PET-OMat-S+D3(BJ) (machine-learned potential) run on K2Li3GaO4 (P21/c) finished: average volume per atom = 12.2 Å³/atom
WC run on monoclinic intermetallic TiMo (C2/m) finished: DOS within ~0.2 eV of EF = 1.192 states/eV per atom, mean carrier speed at the Fermi energy = 3.419 10⁵ m/s
rSCAN run on trigonal AlMoN₂ (aluminum molybdenum nitride) (P-3m1) finished: average volume per atom = 9.1 Å³/atom
r2SCAN run on WS3 (Pm-3m), +3% biaxial strain in the (001) plane finished: average in-plane stress (σxx + σyy)/2 (tensile > 0) = 6.128 GPa
PW91 run on zircon (ZrSiO₄), +3% biaxial strain in the (100) plane, other dimensions held finished: harmonic mean of the directional hole effective masses = 2.507 mₑ
rev-vdW-DF2 run on ScHO2 (Cmc21), at 4 GPa finished: average volume per atom = 10.1 Å³/atom
rSCAN run on tetragonal BaO2 (I4/mmm) finished: theoretical VBM–CBM gap = 2.66 eV
GFN1-xTB (tight binding) run on zinc-blende SiGe (F-43m), +1% biaxial strain in the (001) plane finished: strain energy per atom = 1.646 meV atom⁻¹, average in-plane stress (σxx + σyy)/2 (tensile > 0) = 1.113 GPa
r2SCAN run on MnFePt6 (P4/mmm) finished: magnetic moment = 1.18 μB/atom
Stillinger-Weber (force field) run on monoclinic Cd₃Zn₅S₅Se₃ (Cm), +0.8% uniaxial strain along [010] finished: average volume per atom = 22.8 Å³/atom
RPBE run on tetragonal silica (I4₁/amd), -2.4% uniaxial strain along [100] finished: strain energy per atom = 6.640 meV atom⁻¹, uniaxial stress (+ tensile, − compressive) = -10.16 GPa
PBEsol run on Co6Pd (C2/m), -2% biaxial strain in the (100) plane (remark: doubtful) finished: strain energy per atom = 8.909 meV atom⁻¹
PBEsol run on fcc palladium finished: DOS within ~0.2 eV of EF = 2.138 states/eV per atom, mean carrier speed at the Fermi energy = 2.964 10⁵ m/s, m.p. = 1797 K; vs observed: melting point = 1827 K (cubic)
PBE run on hexagonal chromium phosphide (P6₃/mmc), started as NiAs type finished: DOS within ~0.2 eV of EF = 0.603 states/eV per atom, mean carrier speed at the Fermi energy = 3.553 10⁵ m/s
PBEsol run on tetragonal perovskite lead titanate finished: average volume per atom = 12.6 Å³/atom; vs observed: volume = 12.66 Å³/atom (90 K, diffraction)
LDA run on Sn2Ge2SeS2Te (Pm), +1.6% uniaxial strain along [001], other dimensions held finished: harmonic mean of the directional hole effective masses = 0.412 mₑ